| formula | space group | system | lab value | theory | remark | result |
|---|---|---|---|---|---|---|
| silicon-XII | - | - | bulk modulus 108 GPa (Si-XII (r8), pressure derivative fixed at 5, compression) | GFN1-xTB (tight binding) | - | K0 72 GPa |
| CuAlAsBr | I212121 | - | - | PBE+D3(BJ) | - | electron effective mass 0.17 m_0 |
| In4Al4As7Sb | Pm | - | - | MACE-MPA-0 (machine-learned potential) | - | K0 60 GPa |
| InAl2N3 | P3m1 | +3% uniaxial strain along [11-20], other dimensions held | - | PET-OMat-S (machine-learned potential) | without LO-TO splitting | ω_max(Γ) 746 cm^-1 |
| TaVO5 | Pmn21 | - | TaVO5 (Pnma): volume 16.19 Å³/atom (diffraction) | DFT (PBEsol) | - | cell volume per atom 12.9 Å^3/atom |
| BaGeZr₂O₆ | Pmm2, No. 25 | - | - | DFT (PBE) | - | cell volume per atom 14.9 Å^3/atom |
| cubic Laves phase lanthanum dialuminide | Fd-3m, No. 227 | - | - | PBEsol+D3(BJ)+SOC | - | N(E) within ~0.2 eV of EF 0.625 states/eV per atom |
| Na2NiTiO4 | P2/m | +1.5% biaxial strain in the (100) plane | - | CHGNet 0.3.0 (machine-learned potential) | - | cell volume per atom 11.0 Å^3/atom |
| α-silver(II) fluoride | - | - | - | DFT (PBEsol) | - | N(E) within ~0.4 eV of EF 0.538 states/eV per atom |
| GeBi2S2Te2 | R3m | at 1 GPa | - | DFT (LDA) | - | N(E) within ~0.2 eV of EF 0.146 states/eV per atom |
| MgZn₃Se₄ | Cm, No. 8 | - | - | SevenNet-l3i5+D3(BJ) (machine-learned potential) | - | K0 59 GPa |
| HgPSe₃ | C2/m, No. 12 | - | - | optB88-vdW | - | computed direct gap Eg,dir 0.703 eV |
| NiI3O9 | P3 | - | - | PBE+U | - | net magnetic moment μ 0.08 μB per atom |
| Al₃As₂Sb | P3m1, No. 156 | - | - | GW (G0W0 from PBE) | - | computed direct gap Eg,dir 1.379 eV |
| Ru₃Rh | Pm-3m, No. 221 | - | - | DFT (r2SCAN) | - | cell volume per atom 13.6 Å^3/atom |
| GaAl₃N₄ | Pm, No. 6 | +2.4% [100] uniaxial strain | - | DFT (PBEsol) | - | a 5.549 Å; unit-cell edge length b 3.109 Å; unit cell dimension c 10.03 Å; density ρ 3.966 g/cm3; mean NN distance 1.905 Å; shortest bond length from N to its first coordination sphere 1.896 Å |
| Sn₂Si₃Ge₅ | R3m, No. 160 | - | - | GFN1-xTB (tight binding) | - | cell volume per atom 24.9 Å^3/atom |
| orthorhombic perovskite strontium hafnate | Pnma, No. 62 | - | - | DFT (PBEsol) | - | cell volume per atom 13.4 Å^3/atom |
| Ge2SiP3 | - | sheet, +1.5% biaxial strain in its plane | - | DFT (PBE) | - | ionization potential 5.69 eV |
| Cs₂PtC₂ | P-3m1, No. 164 | +3% [0001] uniaxial strain | - | DFT (PBE) | doubtful | electron effective mass 0.43 m_0 |
| CoCrCl₆ | - | two-dimensional crystal, +4% uniaxial strain along the shortest lattice vector | - | DFT (LDA) | - | largest atomic spin magnetic moment 2.691 Bohr magnetons |
| tetragonal Bi₂Pd | - | under biaxial strain of -2.4% in the (001) plane | - | DFT (PBEsol) | - | N(E) within ~0.2 eV of EF 0.400 states/eV per atom; avg. Fermi velocity vF 9.144 10⁵ m/s |
| rock-salt gallium phosphide | Fm-3m, No. 225 | - | - | DFT (LDA) | doubtful: it includes the strain energy of another functional's geometry | energy difference ΔE with respect to the zincblende phase 349.4 meV/atom |
| MgZnO2 | C2/m | - | - | MACE-MPA-0 (machine-learned potential) | - | E_f -2.14 eV/atom |